In the lab, AuAgZn2 (Fm-3m) shows a volume of 15.60 Å³/atom (diffraction). GGA-PBEsol gives AuAgZn2 (Fm-3m) a cell volume per atom of 15.2 Å^3/atom.
MACE-MPA-0 (machine-learned potential) gives tetragonal TlInIBr (P4mm) a cell volume per atom of 37.1 Å^3/atom.
GGA-PBEsol predicts that cubic ordered Sn$_{0.5}$Ge$_{0.5}$ (F$\bar{4}$3m) has a cell volume per atom of 28.6 Å^3/atom.
MACE-MPA-0 (machine-learned potential) gives Cd3SSe2 (Cmc21) a cell volume per atom of 28.9 Å^3/atom.
MACE-MPA-0 (machine-learned potential) gives hexagonal W$_{3}$Ti$_{2}$SiC$_{6}$ (P$\bar{6}$2m) a cell volume per atom of 11.7 Å^3/atom.
MACE-MPA-0 (machine-learned potential) predicts that rhombohedral ScInAl$_{2}$O$_{6}$ (R3) has a cell volume per atom of 10.5 Å^3/atom.
GGA-PBEsol gives HfSn3O8 (P2/m) a cell volume per atom of 12.3 Å^3/atom.
As measured, Au2O3 (Fdd2) has a volume of 12.95 Å³/atom (diffraction). GGA-PBEsol predicts that orthorhombic gold sesquioxide (Au$_{2}$O$_{3}$) (Fdd2) has a cell volume per atom of 13.4 Å^3/atom.
Experimentally, FeCo2In (Fm-3m) has a volume of 11.67 Å³/atom (diffraction). GGA-PBEsol predicts that Heusler FeCo2In (Fm-3m) has a cell volume per atom of 12.7 Å^3/atom.
When MgO (Fm-3m) is measured, the volume is 9.35 Å³/atom (300 K, diffraction). DFT-LDA predicts that MgO (F-43m) has a cell volume per atom of 11.6 Å^3/atom.
PBEsol+D3(BJ) gives Cs3Mg3Br7Cl2 (C2/m) a cell volume per atom of 29.0 Å^3/atom.
rigid-ion Morse (force field) predicts that rhombohedral ScZnAlO$_{4}$ (R3m) has a cell volume per atom of 10.7 Å^3/atom.
Experiment gives SnO2 (P42/mnm) a volume of 11.97 Å³/atom (diffraction). GGA-PBEsol gives tetragonal rutile tin(IV) oxide a cell volume per atom of 12.1 Å^3/atom.
GGA-PBEsol predicts that TiW3Al2C2 (P3m1) has a cell volume per atom of 13.1 Å^3/atom.
GGA-PBE predicts that Cs3SnPb2Br9 (P-3m1) has a cell volume per atom of 42.5 Å^3/atom.
In the lab, Ni3Sn2S2 (R-3m) shows a volume of 16.19 Å³/atom (diffraction). GGA-PBEsol predicts that shandite Ni$_{3}$Sn$_{2}$S$_{2}$ has a cell volume per atom of 15.8 Å^3/atom.
PET-OMat-S (machine-learned potential) gives rhombohedral Ga$_{4}$BAs$_{5}$ (R3m) a cell volume per atom of 21.8 Å^3/atom.
rev-vdW-DF2 gives trigonal ScGe$_{2}$SbS$_{5}$ (P3m1) a cell volume per atom of 21.4 Å^3/atom.
GGA-PBEsol predicts that CdZn4S5 (R3m) has a cell volume per atom of 20.3 Å^3/atom.
GGA-PBEsol gives Cd4S3Te (Pmm2) a cell volume per atom of 26.7 Å^3/atom.
PBE+D3(BJ) predicts that monoclinic ordered WSe$_{1.5}$S$_{0.5}$ (Cm) has a cell volume per atom of 19.2 Å^3/atom.
r2SCAN+rVV10 predicts that tetragonal BaPbTi$_{2}$O$_{6}$ (I4mm) has a cell volume per atom of 12.7 Å^3/atom.
Measurements on Si (Fd-3m) find a volume of 20.02 Å³/atom (298 K, diffraction). SevenNet-l3i5 (machine-learned potential) gives diamond cubic Si (Fd-3m) a cell volume per atom of 20.4 Å^3/atom.
DFT-LDA gives PbGeSe2 (P21/m) a cell volume per atom of 24.6 Å^3/atom.